| Compound | Symmetry | System | expt. | Method | Remark | Result |
|---|---|---|---|---|---|---|
| Ta4MoS3Se7 | Cm | As substituting for S (site 3 of 3), 1 in 9 | - | r2SCAN+D3(BJ) | - | lattice parameter a 5.865 Å; lattice parameter b 3.386 Å; lattice parameter c 31.61 Å; mean dopant-site bond length (CN = 3) 2.547 Å; volume change per atom 0.115 % |
| hcp Pd | P63/mmc | - | Pd (Fm-3m): density 12.02 g/cm³ (wrought metal) | DFT (PBEsol) | - | lattice parameter a 2.719 Å; lattice parameter c 4.559 Å; D_calc 12.10 g/cm³; average nearest-neighbour interatomic distance 2.719 Å; avg. distance from Pd to its 12 NNs 2.744 Å |
| PtCo2Te4 | Fd-3m, No. 227 | - | - | r2SCAN meta-GGA | - | lattice parameter a 10.74 Å |
| hcp Fe | P6_3/mmc, No. 194 | Rh_Fe, 1/36 substitution | - | DFT (PBEsol) | doubtful | lattice parameter a 2.439 Å; lattice parameter c 3.867 Å; mean dopant-site bond length (CN = 12) 2.455 Å; volume change per atom 1.555 % |
| PbCO2Cl | C2/m, No. 12 | I_Cl, 1/8 substitution | - | HSE06 hybrid DFT | - | lattice parameter a 6.118 Å; lattice parameter b 6.058 Å; lattice parameter c 9.851 Å; mean dopant-site bond length (CN = 15) 3.654 Å; volume change per atom 4.880 % |
| BiRh4Mg5 | P4/mmm, No. 123 | Fe_Rh (14-fold site), 1/16 substitution | - | r2SCAN meta-GGA | - | lattice parameter a 3.201 Å; lattice parameter c 16.55 Å; mean dopant-site bond length (CN = 14) 2.917 Å; volume change per atom 0.503 % |
| Ti2TaMoS8 | Imm2 | - | - | r2SCAN+D3(BJ) | - | lattice parameter a 3.289 Å; lattice parameter b 24.25 Å; lattice parameter c 5.702 Å |
| ZrSb | Cmcm, No. 63 | - | - | r2SCAN meta-GGA | - | lattice parameter a 3.844 Å; lattice parameter b 10.49 Å; lattice parameter c 14.14 Å; D_calc 7.445 g/cm³; average nearest-neighbour interatomic distance 2.897 Å; minimum interatomic distance 2.848 Å |
| Heusler GaCo2Fe | - | Hf_Ga, 25% Hf-doped | - | DFT (PBEsol) | - | lattice parameter a 5.736 Å; mean dopant-site bond length (CN = 8) 2.534 Å; volume change per atom 4.082 % |
| GaPtZr | P-62c, No. 190 | - | a = 7.145, c = 7.063 Å (X-ray diffraction) | r2SCAN meta-GGA | - | lattice parameter a 7.154 Å; lattice parameter c 7.126 Å |
| In2Ca4O | I4_1/amd, No. 141 | Mg_Ca (13-fold site), 1/16 substitution | - | r2SCAN meta-GGA | - | lattice parameter a 4.913 Å; lattice parameter c 27.27 Å; average nearest-neighbor distance at the doped site 2.122 Å; volume change per atom -1.536 % |
| In2ZnLa3 | P4/mmm, No. 123 | - | - | r2SCAN meta-GGA | - | lattice parameter a 3.834 Å; lattice parameter c 12.02 Å; D_calc 6.687 g/cm³; average nearest-neighbour interatomic distance 3.340 Å; minimum interatomic distance 3.246 Å |